Simulation summary

Ga7NAs6 (No. 119)
functional: M08-SO
theoretical max. energy gap near EF: 2.512 eV
theoretical E_LUMO − E_HOMO: 2.512 eV

Co2HfSi2 (No. 139), In_Hf, 20% In doping
functional: r2SCAN
lattice parameter along the a axis: 3.730 Å
unit cell dimension c: 9.502 Å
mean dopant–neighbour distance over the 16 closest atoms: 2.954 Å
volume change per atom: 1.150 %

W5Ag3 (No. 71), (010) surface plane, 11.3 Å thick film
functional: r2SCAN
density of electronic states g(E) within roughly 0.2 eV on either side of the Fermi level: 0.815 states/eV per atom

Ti2RuNiGe2 (Pmn21)
functional: PBEsol
bulk modulus: 179 GPa

Y2RuCoSi2 (P-4m2), neutral Co-on-Y antisite, 24-atom cell
functional: PBEsol
mean outward relaxation of the nearest neighbours around the defect: -0.036 Å
largest host-atom relaxation distance: 0.103 Å

PtOF2 (No. 29), 2D sheet, thickness 1 layer
functional: HSE06+D3
theoretical minimum vertical band gap: 2.452 eV

Ba8Bi5Se (I-4), neutral Bi vacancy (site 2 of 2), 28-atom cell, from the pure elements
functional: PET-OMAD-S (machine-learned potential)
E_f: 1.26 eV

YPt3As (No. 107)
functional: PBEsol
formation energy: -0.84 eV atom⁻¹

CaLaAgSe3 (Cmcm), neutral Ag-on-La antisite, 36-atom cell, from the pure elements
functional: HSE06
remark: doubtful: it includes the strain energy of another functional's geometry
E_f: 7.05 eV

K2CdGeSe4 (No. 121), (001) surface plane, 16.9 Å thick film
functional: r2SCAN+D3(BJ)-ATM
E_surf: 0.87 J/m²

In3GaSe4 (No. 6), 2D sheet, N = 2 layers
functional: PBEsol+D3
theoretical minimum vertical band gap: 1.071 eV

Pd2Cu7 (P-31m), (11-20) surface, 4.5 Å film
functional: HSE06
remark: doubtful
density of electronic states g(E) within roughly 0.2 eV on either side of the Fermi level: 0.170 states/eV per atom

CaScGa (P4/nmm), Al substituting for Ga, 1 in 8
functional: HSE06
remark: doubtful: it includes the strain energy of another functional's geometry
substitutional energy: 0.74 eV

InGa2AlP4 (P3m1), (11-20) surface, 7.8 Å film
functional: HISS
electron affinity (EA): 3.56 eV

Ba2Ir2BGe2 (C2/m)
functional: r2SCAN
formation energy: -0.72 eV atom⁻¹

SnCoGe (No. 216), (110) surface plane, 6.2 Å thick film
functional: r2SCAN+rVV10
theoretical VBM–CBM gap: 0.00 eV

L12 PtCu3, vanadium-on-platinum substitution, on 1 of 8 sublattice sites
functional: PBEsol+DMFT
largest paramagnetic-state d-shell local moment at long times: 2.779 Bohr magnetons
maximum equal-time d-shell moment: 3.094 Bohr magnetons

Ru2AgAu3O10 (No. 25)
functional: r2SCAN+D3(BJ)
mean nearest-neighbour (NN) distance of gold for a coordination number of 4: 2.125 Å

CrRu3 (Imm2), (100) surface, 4.0 Å film
functional: PBEsol
E_vac − EF: 4.50 eV

Ba2Pt3 (No. 15)
functional: HSE06
density of electronic states g(E) within roughly 0.4 eV on either side of the Fermi level: 0.259 states/eV per atom

ZrNi2Si2 (No. 139), In_Si, on 1 of 10 sublattice sites
functional: r2SCAN+SOC
remark: doubtful: it includes the strain energy of another functional's geometry
substitutional energy: 2.40 eV

wolframite-type ScNbO4, Ta_Sc, on 1 of 4 sublattice sites
functional: LDA
theoretical max. energy gap near EF: 3.181 eV
theoretical E_LUMO − E_HOMO: 0.000 eV
experiment: undoped ScNbO4 (monoclinic wolframite-type, P2/c): band gap = 4.8 eV (powder, UV-vis diffuse reflectance)

NiSnSb (No. 31)
functional: r2SCAN
density of electronic states g(E) within roughly 0.4 eV on either side of the Fermi level: 0.341 states/eV per atom

Fe4Co3 (No. 139)
functional: EAM (force field)
cell volume per atom: 11.4 Å³/atom